Calculated properties

* BiScSe2 (R-3m, No. 166): r2SCAN+rVV10 atomic volume 27.3 Å3/atom
* SrGa2Te4 (Cccm, No. 66): DFT (r2SCAN) atomic volume 33.8 Å3/atom; vs measured: volume 32.54 Å³/atom (diffraction)